Simulation summary

trigonal Hg2SnS3 (P-3m1) by WC => theoretical E_g 0.00 eV
monoclinic InGa6AlN8 (Cm), +1.5% uniaxial deformation along [100] by HSE06@PBE => theoretical E_g 2.63 eV
baddeleyite titanium dioxide by HSE03 => theoretical E_g 3.49 eV [measured: TiO2 (anatase, I41/amd): band gap = 3.2 eV (bulk value)]
Pb4SSeTe2 (P3m1), on the lattice of Hg4SSeTe2 by r²SCAN (remark: doubtful: the gap is so narrow that the bands may be crossed or inverted) => theoretical E_g 0.12 eV
trigonal CaTiO2S (P3m1) by GW (G0W0@PBEsol) => theoretical E_g 2.84 eV
wittichenite Cu3BiS3, (100) in-plane biaxial strain of -3.6% by HSE06 => theoretical E_g 1.24 eV [measured: unstrained Cu3BiS3 (wittichenite, P212121): band gap = 1.2 eV]
YAgO2 (P-6m2), started as P3m1 by GGA-PBEsol => theoretical E_g 0.00 eV
Hf3ZrO8 (P1) by GW (G0W0@PBE) => theoretical E_g 5.73 eV
monoclinic Hf2ZrSiO8 (Cm), 5 GPa by HSE06@PBE => theoretical E_g 5.45 eV
orthorhombic CsCu2Br3 (Cmcm) by HSEsol => theoretical E_g 3.25 eV [measured: optical gap = 3.89 eV (powder, photoluminescence excitation peak at room temperature)]
SnSi4 (R-3m), -2.4% biaxial strain in the (10-10) plane by GGA-PBE => theoretical E_g 0.00 eV
HfNiSi (F-43m), at 16 GPa by HSE06 => theoretical E_g 1.02 eV